First-principles data

| crystal | symmetry | case | method | bulk modulus [GPa] | measured |
|---|---|---|---|---|---|
| jadarite NaLiHSiB3O8 | - | - | r²SCAN0 | 59 | - |
| LiGaO2 | Pna21 | - | rev-vdW-DF2 | 90 | - |
| BaMnF4 | Cmc21 | - | r²SCANh | 59 | - |
| zinc-blende HgSe | - | on the r2SCAN+rVV10 structure | RPA | 54 | bulk modulus 53.8 GPa |
| ilmenite FeTiO3 | - | - | vdW-DF2 | 155 | bulk modulus 170 GPa (ilmenite, refined with K' = 8) |
| perovskite KCoF3 | Pm-3m | - | PBEsol, Reuss's bound at 300 K, on the crystal relaxed again in that | 75 | bulk modulus 77.3 GPa (cubic perovskite, 298 K, adiabatic, from single-crystal elastic constants, ultrasonic pulse) |
| Be2SiO4 | R-3 | - | r²SCAN0 | 200 | bulk modulus 201 GPa (phenakite, single crystal, isothermal, single-crystal XRD compression) |
| skutterudite RhAs3 | - | - | revPBE | 111 | bulk modulus 130 GPa (skutterudite) |
| delta-AlO(OH) | Pmn21 | - | SCAN | 182 | bulk modulus 162.9 GPa (single crystal, Brillouin scattering) |
| ferroelectric NaNO2 | - | - | B3LYP | 26 | bulk modulus 21.9 GPa (single crystal, diamond-anvil single-crystal XRD) |
| alpha-Hf | - | - | vdW-DF-cx | 115 | bulk modulus 109 GPa (300 K) |
| FeAl | Pm-3m | - | r²SCAN+D3, Reuss's bound, as under hydrostatic pressure | 102 | bulk modulus 152 GPa (B2) |